L12 Pd3Fe [Pm-3m, #221] by BEEF-vdW → lattice parameter along the a axis 3.924 angstrom [measured: a = 3.849 Å]
BiKSe2 [R-3m, #166] by LDA → lattice parameter along the a axis 4.196 angstrom, unit-cell parameter c 22.501 angstrom [measured: a = 4.264, c = 23.029 Å (298 K, synchrotron powder diffraction)]
NdN [Fm-3m, #225] by SCAN → lattice parameter along the a axis 5.147 angstrom [measured: a = 5.14 Å (NaCl type, structure type probable)]
WCl4 [C2/m, #12] by MS2 → lattice parameter along the a axis 12.557 angstrom, b-axis lattice constant 6.440 angstrom, unit-cell parameter c 8.404 angstrom, ∠(a, c) 130.35 deg [measured: a = 11.782, b = 6.475, c = 8.062 Å (single crystal, single-crystal X-ray diffraction, on the paper's own axes)]
ThOTe [P4/nmm, #129] by B3LYP (remark: it relaxed far from the starting structure) → lattice parameter along the a axis 4.060 angstrom, unit-cell parameter c 14.145 angstrom [measured: a = 4.118, c = 7.549 Å (PbFCl type)]
Ru2Ge3 [P-4c2] by PBE → lattice parameter along the a axis 5.779 angstrom, unit-cell parameter c 9.352 angstrom [measured: a = 5.709 Å (tetragonal Ru2Si3 type, x-ray diffraction)]
Cu2SrO2 [I4_1/amd, #141] by rVV10 → lattice parameter along the a axis 5.537 angstrom, unit-cell parameter c 9.890 angstrom [measured: a = 5.48 Å (single crystal, X-ray diffraction)]
CoP2 [P2_1/c, #14] by LAK → lattice parameter along the a axis 5.583 angstrom, b-axis lattice constant 5.598 angstrom, unit-cell parameter c 5.645 angstrom, ∠(a, c) 114.59 deg [measured: a = 5.55, b = 5.54, c = 5.61 Å (powder, on the paper's own axes)]
Ti2Yb2O7 [Fd-3m, #227] by revPBE → lattice parameter along the a axis 10.187 angstrom [measured: a = 10.03 Å (cubic pyrochlore, 300 K, powder X-ray diffraction)]
SnGa2GeS6 [Fdd2, #43] by PBE → lattice parameter along the a axis 7.323 angstrom, b-axis lattice constant 45.901 angstrom, unit-cell parameter c 12.084 angstrom [measured: a = 7.229, b = 45.366, c = 11.607 Å (298 K, diffraction, on the paper's own axes)]
Ti5Si3 [P63/mcm] by r²SCAN → lattice parameter along the a axis 7.447 angstrom, unit-cell parameter c 5.109 angstrom [measured: a = 7.47 Å (hP16)]
zinc-blende CdSe by rVV10 → lattice parameter along the a axis 6.214 angstrom [measured: a = 6.04 Å (zincblende)]